Computed values

hexagonal BN (boron nitride) in #187, at p = 0.5 GPa by rev-vdW-DF2 (remark: without LO-TO splitting) -> highest Γ-point phonon frequency 1347 1/cm; vs experiment: BN (hexagonal, AA' stacking, P63/mmc) at ambient pressure: highest zone-centre phonon 1367 cm⁻¹ (infrared spectroscopy)
rhombohedral HfZr₃O₈ in #166 by SevenNet-0 (machine-learned potential) -> single-crystal elastic constant C44 134.0 GPa, Poisson's ratio (Hill) 0.316, aggregate compressional wave velocity VP 7.074 km/s, polycrystalline shear wave velocity 3.671 km/s, θD from the mean sound velocity 545.8 K
hexagonal ScCdGe in #186, at the lattice parameters of ScAuGe by DFT (PBEsol) -> density of states within about 0.2 eV of the Fermi energy 0.533 states/eV per atom
B20 manganese monogermanide by DFT (PBEsol) -> net magnetization 0.94 μ_B/atom; vs experiment: saturation moment per atom 0.95 μB (B20, in a saturating field, 5 K, approximate; field-induced technical saturation above about 13 T, helimagnet, magnetization curves)
rhombohedral CdZnTe₂ in #160, biaxially strained by -2.25% in the (0001) plane, cell otherwise fixed by HSE06@PBE -> calculated band gap 1.82 eV
rhombohedral Mg₂TiGeO₆ in #146 by SevenNet-l3i5 (machine-learned potential) -> E_form -2.52 eV per atom
tetragonal LaTiSi in #109 by DFT-LDA -> calculated band gap 0.00 eV
tetragonal Sr₂AlTaO₆ (strontium aluminum tantalate) in #123, (001) in-plane biaxial strain of -1% by DFT (PBEsol) -> average volume per atom 11.9 A^3/atom